Volume: calculated and measured

xenotime TbPO4: measured: 12.19 Å³/atom (diffraction) | calculated: DFT (LDA) 11.65 Å³/atom; hybrid DFT (HSE06) 12.12 Å³/atom; DFT (PBE) 12.43 Å³/atom
PtBr3 (R-3): measured: 27.06 Å³/atom (diffraction) | calculated: r2SCAN+rVV10 26.87 Å³/atom
α-Ca2SiO3(OH)2: measured: 11.61 Å³/atom (diffraction) | calculated: DFT (r2SCAN) 11.52 Å³/atom
C6H10N4O8S2Zn (P-1): measured: 10.07 Å³/atom (298 K, diffraction) | calculated: r2SCAN+rVV10 9.68 Å³/atom
triclinic H3BO3: measured: 9.77 Å³/atom (diffraction) | calculated: r2SCAN+rVV10 8.69 Å³/atom
Mg2Si (Fm-3m): measured: 21.34 Å³/atom (diffraction); 21.22 Å³/atom (diffraction) | calculated: DFT (PBEsol) 21.08 Å³/atom; DFT (PBE) 21.45 Å³/atom; DFT (LDA) 20.44 Å³/atom
C5H9N3O2 (P21/c): measured: 9.43 Å³/atom (296 K, diffraction) | calculated: r2SCAN+rVV10 8.55 Å³/atom
YCo5 (P6/mmm): measured: 13.88 Å³/atom (diffraction) | calculated: DFT (LDA) 12.79 Å³/atom; DFT (PBE) 13.75 Å³/atom; DFT (r2SCAN) 13.75 Å³/atom
KNaAl2O(AsO4)2 (Pnma): measured: 12.90 Å³/atom (diffraction) | calculated: DFT (r2SCAN) 12.86 Å³/atom
monoclinic MnV2O6: measured: 11.39 Å³/atom (diffraction) | calculated: DFT (r2SCAN) 11.15 Å³/atom; DFT (PBEsol) 10.81 Å³/atom; r2SCAN+U 11.28 Å³/atom
RbAu4In6 (P-6m2): measured: 23.05 Å³/atom (293 K, diffraction) | calculated: DFT (PBEsol) 23.04 Å³/atom; DFT (r2SCAN) 23.6 Å³/atom; DFT (PBE) 24.68 Å³/atom
C14Cl10 (P-1): measured: 17.00 Å³/atom (100 K, diffraction) | calculated: r2SCAN+rVV10 16.67 Å³/atom